Crystal, Symmetry, Case, Theory, Remark, Result, lab value
triclinic RbCN₅O₂, P1, "Sr_Rb, substituted fraction x = 1/4", DFT-r2SCAN, -, cell spin magnetic moment 1 μB; maximum atom-resolved spin moment 0.196 μB, -
orthorhombic In₆P₂As₃Sb, Pmm2, -, GFN1-xTB (tight binding), -, cell volume per atom 28.4 Å³ per atom, -
orthorhombic InGa₃Al₂N₆ (indium gallium aluminum nitride), C222, "Zn_Al, substituted fraction x = 1/4", r2SCAN+D3(BJ), -, theoretical largest gap near EF 2.018 eV; theoretical electronic gap between occupied and empty levels 0.000 eV, -
BaGeOsO6, P312, "(11-20) surface, 7.7 Å film", DFT-HSE06, -, theoretical lowest direct bandgap 2.248 eV, -
orthorhombic Mg-Zr-In compound MgZr₂In₅, Pbam, "Pb_In (site 2 of 3), substituted fraction x = 1/20", DFT-r2SCAN, -, energy of substitution 0.84 eV, -
hexagonal Sc₃Cu₃SiGe₂, P6̄2m, "(101̄0) facet, 22.2 Å thick", DFT-r2SCAN, -, electronic DOS in a window of about ±0.2 eV centered on the Fermi energy 0.225 states/eV per atom, -
monoclinic CuBiO₂ (copper bismuth oxide), C2/m, -, DFT-HSE06, -, formation energy -0.84 eV/atom, -
monoclinic CoGe₂ (cobalt digermanide), C2/m, "(100) facet, 7.2 Å thick", DFT (LDA), -, electronic DOS in a window of about ±0.2 eV centered on the Fermi energy 0.562 states/eV per atom, -
wurtzite cadmium selenide, P6₃mc, "(101̄0) facet, 14.9 Å thick", DFT-PBEsol, -, E_vac − E_VBM 5.69 eV, CdSe (P63mc): ionisation energy = 6.62 eV (photoemission)
tetragonal Al₂SnTe (aluminum tin telluride), I4̄2d, "Al_Te⁰, 32-site supercell, all Δμ = 0 relative to the elemental phases", DFT-HSE06, doubtful: it includes the strain energy of another functional's geometry, defect formation energy 3.44 eV, -
tetragonal HfTa₄Si₃ (hafnium tantalum silicide), I4/mcm, "(101) facet, 9.0 Å thick", DFT-HSE06, doubtful: it includes the strain energy of another functional's geometry, surface energy σ 2.04 J m⁻², -
Rh2Pt7, P-31m, -, DFT-PBEsol, -, frequency of the lowest Γ-point optical mode (negative values denote imaginary frequencies) 77.20 cm⁻¹, -
tetragonal Ta-Ir compound TaIr₂, I4₁/amd, -, PET-OMat-S (machine-learned potential), -, formation energy -0.65 eV/atom, -
rhombohedral Bi₂InFeO₆ (bismuth indium iron oxide), R3, "V_Bi⁰ (site 1 of 2), 30-site supercell", LAK, -, cell spin magnetic moment 12 μB; maximum atom-resolved spin moment 4.098 μB, -
A15 V₃Al, -, -, HISS, doubtful, cell volume per atom 13.6 Å³ per atom, -
NbRhPt3, -, "(001) film, about 8 Å thick ({110} on the underlying tetragonal axes)", DFT-r2SCAN, -, electronic DOS in a window of about ±0.2 eV centered on the Fermi energy 0.760 states/eV per atom, -
NbFe3Ga2, P-3m1, "(10-10) surface, 7.1 Å film", DFT-PBEsol, -, ⟨dNN⟩ 2.418 Å; vertical distance between the film's topmost and bottommost nuclei 5.996 Å; minimum atomic pair distance r_min 2.355 Å, -
MnCo3Ga2, P-3m1, "neutral Co-on-Ga antisite (site 1 of 3), 36-atom cell", PBEsol+DMFT, -, largest long-lived d-shell local moment in the paramagnetic state 3.346 μB; largest instantaneous d-electron local moment 3.546 μB, -
hexagonal Hf-Ni-Al compound HfNiAl, P6̄2m, "Au_Ni (6-fold site), substituted fraction x = 1/9", MACE-MPA-0 (machine-learned potential), doubtful: it relaxed to a cell whose proportions differ from the given one's by over 8%, energy of substitution 0.74 eV, -
GaAl5P6, P31m, "Si substituting for P (site 2 of 3), 1 in 18", r2SCAN+D3(BJ)-ATM, -, energy of substitution 3.08 eV, -
cubic Mg-Pt-Cu-In compound MgPtCuIn, F4̄3m, -, r2SCAN-L, -, electronic DOS in a window of about ±0.2 eV centered on the Fermi energy 0.291 states/eV per atom; average Fermi velocity 11.41 10⁵ m/s, -
tetragonal Ba₄SnP (barium tin phosphide), P4/mmm, "(101) facet, 9.1 Å thick", DFT-r2SCAN, -, WF 1.63 eV, -
tetragonal Mg-In-Sn compound Mg₂In₉Sn, P4/mmm, "V_In⁰ (site 2 of 4), 24-site supercell, all Δμ = 0 relative to the elemental phases", DFT-PBEsol, -, defect formation energy 0.50 eV, -
rhombohedral Sc₂Te₃ (scandium(III) telluride), R3̄c, -, DFT-PBEsol, -, C44 32.77 GPa; Poisson's ratio (Hill) 0.296; longitudinal sound velocity vl (polycrystalline) 3.970 km/s; transverse acoustic velocity vT in polycrystalline form 2.138 km/s; θD from elastic constants 230.8 K, -